Experiment gives Cs3AlF6 (Fm-3m) a = 9.323 Å (diffraction). r2SCAN predicts that cubic Cs3AlF6 [Fm-3m, cubic] has a lattice constant a of 9.265 Å, a density of 4.508 g/cm³, a mean distance to the nearest neighbour of 2.217 Å and a shortest distance between two atoms of 1.819 Å.

Experimentally, Ge (P63/mmc) has a = 3.986, c = 6.577 Å (nanostructure, synchrotron X-ray diffraction). Experimentally, Ge (cubic, Fd-3m) has a density of 5.323 g/cm³ (298 K). PBEsol predicts that hexagonal-diamond Ge [P6_3/mmc, hexagonal] has a lattice constant a of 4.006 Å, a lattice constant c of 6.604 Å, a density of 5.257 g/cm³, a mean distance to the nearest neighbour of 2.457 Å and a shortest distance between two atoms other than H of 2.457 Å.

As measured, Ti3Sn (P63/mmc) has a = 5.916, c = 4.764 Å (D0_19, Ni3Sn type) and a density of 6 g/cm³. PBEsol gives hexagonal Ti3Sn a lattice constant a of 5.843 Å, a lattice constant c of 4.704 Å, a density of 6.265 g/cm³, a mean distance to the nearest neighbour of 2.883 Å and a shortest distance between two atoms of 2.874 Å.

Experiment gives CdIn2Se4 (P-42m) a = 5.823 Å (298 K, a = c). r2SCAN gives CdIn2Se4 [P-42m] a lattice constant a of 5.835 Å and a lattice constant c of 6.031 Å.

PBE predicts that Hg substituting for In (next to 1 As and 3 P) in InGaPAs [P3m1] (25% Hg) has a lattice constant a of 4.092 Å, a lattice constant c of 13.77 Å, a mean distance from the doped site to its 4 nearest neighbours of 2.591 Å and a change in volume per atom of -0.696 %.

r2SCAN gives a fluorine dopant on an oxygen site (F_O) in CsAuO [I4/mmm, tetragonal] (doped with 8.33% fluorine) a lattice constant a of 10.29 Å, a lattice constant c of 6.185 Å, a mean distance from the doped site to its 2 nearest neighbours of 2.719 Å and a change in volume per atom of 1.014 %.

PBEsol predicts that Na6LiAgS4 [P-1] has a lattice constant a of 6.381 Å, a lattice constant b of 6.795 Å and a lattice constant c of 7.797 Å.

PBEsol predicts that a phosphorus dopant on a carbon site (P_C) in TaNbC [P3m1, trigonal] (substitution level 1/9) has a lattice constant a of 3.138 Å, a lattice constant c of 4.953 Å, a mean distance from the doped site to its 6 nearest neighbours of 2.327 Å and a change in volume per atom of 2.837 %.

LDA gives OsCoSb4 [P2/m] a lattice constant a of 5.741 Å, a lattice constant b of 3.243 Å, a lattice constant c of 6.490 Å, a density of 10.12 g/cm³, a mean distance to the nearest neighbour of 2.523 Å and a β of the conventional cell of 90.31 °.

r2SCAN gives an aluminum dopant on a silicon site (Al_Si) in ScNbSi [Fmmm, orthorhombic] (doped with 12.5% aluminum) a lattice constant a of 5.180 Å, a lattice constant b of 8.856 Å, a lattice constant c of 9.324 Å, a mean distance from the doped site to its 10 nearest neighbours of 2.746 Å and a change in volume per atom of 1.060 %.

PBE predicts that Al substituting for Zn (site 3 of 4) in MgZn2S3 [R3m] (1 in 16) has a lattice constant a of 3.927 Å, a lattice constant c of 57.49 Å, a mean distance from the doped site to its 4 nearest neighbours of 2.325 Å and a change in volume per atom of 0.944 %.

Experiment gives Zr3Si2 (P4/mbm) a = 7.09 Å (powder, Debye-Scherrer X-ray diffraction) and a density of 5.86 g/cm³ (D5_a tetragonal). PBE predicts that Zr3Si2 [P4/mbm] has a lattice constant a of 7.111 Å, a lattice constant c of 3.696 Å, a density of 5.861 g/cm³, a mean distance to the nearest neighbour of 2.652 Å and a shortest distance between two atoms of 2.464 Å.

LDA predicts that CuGaAl4O8 [F-43m] has a lattice constant a of 8.011 Å.

r2SCAN+D3(BJ) predicts that W2Mo3S3Se7 [Cm, monoclinic] has a lattice constant a of 13.00 Å, a lattice constant b of 3.261 Å and a lattice constant c of 14.72 Å.

PBEsol gives a tin dopant on a hafnium site (Sn_Hf) (site 2 of 2) in Hf3Zr2N5 [C2/m, monoclinic] (substitution level 1/9) a lattice constant a of 5.561 Å, a lattice constant b of 3.212 Å, a lattice constant c of 13.27 Å, a mean distance from the doped site to its 6 nearest neighbours of 2.287 Å and a change in volume per atom of 1.519 %.

r2SCAN gives a tin dopant on a bismuth site (Sn_Bi) in Th5Bi3 [P6_3/mcm, hexagonal] (doped with 16.7% tin) a lattice constant a of 9.507 Å, a lattice constant c of 6.489 Å, a mean distance from the doped site to its 11 nearest neighbours of 3.450 Å and a change in volume per atom of -0.589 %.